{"formula": "Au₂InZn₃", "sg": "P-4m2, No. 115", "case": "keeping the Au₂InAl₃ lattice", "xc": "MS2", "calculated band gap [eV]": 0.00}
{"formula": "ZrSn₂Te₆", "sg": "C2/m, No. 12", "xc": "r2SCAN+D3(BJ)", "remark": "doubtful: it relaxed to a cell whose proportions differ from the given one's by over 8%", "calculated band gap [eV]": 0.00}
{"formula": "orthorhombic SiS₂", "xc": "DFT-r2SCAN", "remark": "doubtful: the k-points may have missed a band edge, or a crossing of bands", "calculated band gap [eV]": 3.31}
{"formula": "perovskite Ti₃AlC", "case": "(001) biaxial strain, ε_∥ = +2.4%, ε_⊥ = 0", "xc": "HSE03", "calculated band gap [eV]": 0.00}
{"formula": "Y₂VBiO₈", "sg": "I-4m2, No. 119", "xc": "DFT-HSE06", "calculated band gap [eV]": 3.35}
{"formula": "BaGaAlSe₄", "sg": "P4/nbm, No. 125", "case": "-1.5% (001) biaxial strain", "xc": "DFT-HSE06", "calculated band gap [eV]": 2.77}
{"formula": "InTe", "sg": "Fm-3m, No. 225", "case": "-1.2% (111) biaxial strain", "xc": "DFT-PBEsol", "calculated band gap [eV]": 0.00, "measured": "unstrained InTe (I4/mcm): band gap = 0.22 eV (polycrystal, optical absorption)"}
{"formula": "Zr2PdAu", "sg": "P4/mmm", "xc": "DFT-HSE06", "calculated band gap [eV]": 0.00}
{"formula": "A15 W₃Si", "sg": "Pm-3n, No. 223", "xc": "DFT-HSE06", "calculated band gap [eV]": 0.00, "measured": "band gap = 0 eV (A15, a metal, no gap)"}
{"formula": "AlPbO3", "sg": "P-31m", "xc": "DFT-HSE06", "calculated band gap [eV]": 1.21}
{"formula": "AlVO₄", "sg": "Cmcm, No. 63", "xc": "MGGAC", "calculated band gap [eV]": 3.68}
{"formula": "Sc₆As₂PSe₃", "sg": "C2/m, No. 12", "case": "uniaxially strained by +2.4% along [100]", "xc": "HSE03", "calculated band gap [eV]": 0.00}